Computed values

RuSi2 (space group Fm-3m) was studied in rSCAN, where its N(E) within ~0.2 eV of EF equals 0.701 states/eV per atom and its mean magnitude of the group velocity on the Fermi surface equals 6.057 10⁵ m/s. Within HSE06@PBE, Al2BaO6Zr (space group R32, no. 155) is found to have a theoretical energy band gap of 4.93 eV. Within PBE, Mo3Ni2Si10 (space group I4/mmm) is found to have a N(E) within ~0.4 eV of EF of 0.394 states/eV per atom. Within LDA, PbS4SiZn (space group R3m, no. 160) is found to have a N(E) within ~0.2 eV of EF of 0.245 states/eV per atom. Within PBE, Li2MnCoAs2 (space group P-4m2) (-1.6% uniaxial strain along [100]) (remark: doubtful) is found to have a net magnetic moment μ of 0.31 μ_B/atom. Within PBEsol+D3(BJ), As4LaMg4Na (space group P2/m, no. 10) (remark: doubtful: it includes the strain energy of another functional's geometry) is found to have an E_form of -0.81 eV atom⁻¹. Within SCAN, MoNbW (space group P3m1, no. 156) (-2% biaxial strain in the (0001) plane) (remark: doubtful: the average over energy may be far from the value at the Fermi level itself, and can even change the other way) is found to have a N(E) within ~0.2 eV of EF of 0.465 states/eV per atom. Within PBE, spinel Ga2MgO4 (space group Fd-3m, no. 227) is found to have a polycrystalline shear modulus in the Voigt-Reuss-Hill approximation of 75.61 GPa, a VRH Young's modulus of 196.4 GPa, an energy relative to the Imma phase of 5.61 meV/atom, a ν (Hill average) of 0.299 and a polycrystalline longitudinal sound velocity of 7.246 km/s. Pb3HgSe4 (space group R-3m) was studied in r2SCAN, where its theoretical energy band gap equals 0.52 eV. Within GLLB-SC, Al2PSb (space group R3m) (-3% uniaxial strain along [0001]) (remark: doubtful) is found to have an electron band mass of 0.20 m_0. Cr2N5Ti3 (space group C2/m, no. 12) was studied in PBEsol, where its E_form equals -1.41 eV atom⁻¹. Within SevenNet-l3i5 (machine-learned potential), TiTa2Nb5C4 (space group P3m1) is found to have an E_form of -0.55 eV atom⁻¹. GeP2Si (space group Cm, no. 8) (+3% biaxial strain in the (010) plane) was studied in PBEsol, where its mean atomic volume equals 17.4 Å^3/atom. Al2AsP (space group P3m1, no. 156) (at 1 GPa) was studied in HSE06@PBE, where its theoretical minimum vertical band gap equals 2.581 eV. Within Stillinger-Weber (force field), HgZnSTe (space group P3m1) is found to have a minimum optical phonon frequency ω_min at the Γ point (imaginary modes negative) of 60.01 cm^-1. Within r2SCAN, CSiO4 (space group Imm2) (remark: doubtful) is found to have a mh* (harmonic average over directions) of 1.530 m_0. An isolated sheet of PTe2TiZr was studied in r2SCAN, where its WF equals 5.10 eV. Nb2WMoS8 (space group Pmm2) (+1% biaxial strain in the (010) plane) was studied in r2SCAN+D3(BJ), where its longest W bond length in the first coordination shell equals 2.428 Å and its strain along the (010) plane normal equals -0.234 %. AsBiGaP (space group P3m1, no. 156) (on the lattice of InGaPAs) was studied in PBE+D3(BJ) (remark: doubtful), where its N(E) within ~0.2 eV of EF equals 0.284 states/eV per atom and its mean magnitude of the group velocity on the Fermi surface equals 5.539 10⁵ m/s. InO4TlV (space group P-3m1, no. 164) was studied in PBE+U, where its length of lattice vector a equals 6.008 Å and its lattice parameter c equals 7.660 Å. Be3HgS4 (space group Cm, no. 8) was studied in PBE, where its mh* (harmonic average over directions) equals 0.649 m_0. Within PBEsol, CNVW (space group P3m1, no. 156) is found to have a bulk resistivity × MFP, basal plane of 30.90 10⁻¹⁶ Ω m² and an out-of-plane (c-axis) ρλ product of 34.82 10⁻¹⁶ Ω m². Within PBE+D3, 2H-GaP is found to have a mean atomic volume of 20.9 Å^3/atom. In the lab, GaP (F-43m) shows a volume of 20.24 Å³/atom (diffraction). Within SevenNet-l3i5 (machine-learned potential), Hf2NbO8Ti (space group Cmm2, no. 35) (remark: without LO-TO splitting) is found to have a top zone-centre optical mode of 701 cm^-1. Within HSE06, cubic O3PbTi (space group Pm-3m, no. 221) (started as Pmmm) is found to have a theoretical minimum vertical band gap of 2.709 eV. Al5Rh (space group Amm2, no. 38) (+1.5% uniaxial strain along [010]) was studied in MACE-MPA-0 (machine-learned potential), where its strain energy per atom equals 1.054 meV/atom and its axial stress under uniaxial loading (tensile positive) equals 1.419 GPa. Ga6Se7 (space group P2_1/m, no. 11) was studied in PBEsol, where its longest Se bond length in the first coordination shell equals 2.766 Å. Within GW (G0W0@LDA), Ga2AlP3 (space group P3m1) is found to have a theoretical minimum vertical band gap of 2.689 eV. O5WZr (space group Pmm2, no. 25) (at 10 GPa) was studied in PBE, where its longest Zr bond length in the first coordination shell equals 2.182 Å and its volumetric strain equals -10.31 %. B1 NdSe was studied in AM05+SOC, where its N(E) within ~0.2 eV of EF equals 4.793 states/eV per atom, its mean magnitude of the group velocity on the Fermi surface equals 0.510 10⁵ m/s and its maximum site-projected spin moment equals 3.395 μ_B. In the lab, it shows an ordered moment of 1.57 μB (cubic, for Nd, 4.2 K). AsIn2P (space group P-4m2, no. 115) (-1.2% biaxial strain in the (001) plane) was studied in PBE+D3, where its mean atomic volume equals 27.3 Å^3/atom. Within rev-vdW-DF2, HfSnTe6Zr (space group P3m1, no. 156) (remark: doubtful: it includes the strain energy of another functional's geometry) is found to have an E_form of -0.60 eV atom⁻¹.